YCo2Si2 (I4/mmm): calculated and measured properties

### Lattice constant a
| source | value | notes |
|---|---|---|
| DFT (PBE) | 3.877 Å | calculated |
| DFT (r2SCAN) | 3.852 Å | calculated |
| DFT (PBEsol) | 3.833 Å | calculated |
| experiment | 3.888 Å | powder, X-ray diffraction |

### Lattice constant c
| source | value | notes |
|---|---|---|
| DFT (PBEsol) | 9.671 Å | calculated |
| DFT (PBE) | 9.756 Å | calculated |
| DFT (r2SCAN) | 9.728 Å | calculated |
| experiment | 9.734 Å | powder, X-ray diffraction |